According to PBEsol, SbScSeTe₂ (Cm) has an average volume per atom of 28.4 Å3/atom. At the MACE-MPA-0 (machine-learned potential) level, Fe₂Mn₂N (Pmma) shows an average volume per atom of 10.4 Å3/atom. According to Vashishta (force field), SiO2 (P6422) (-1.6% biaxial strain in the (0001) plane) has an average volume per atom of 13.1 Å3/atom. When unstrained SiO2 (P6222) is measured, the volume is 13.23 Å³/atom (diffraction). At the SevenNet-0+D3(BJ) (machine-learned potential) level, ClKO₄ (F4̄3m) shows an average volume per atom of 17.5 Å3/atom. Experiment gives ClKO4 (F-43m) a volume of 17.37 Å³/atom (diffraction).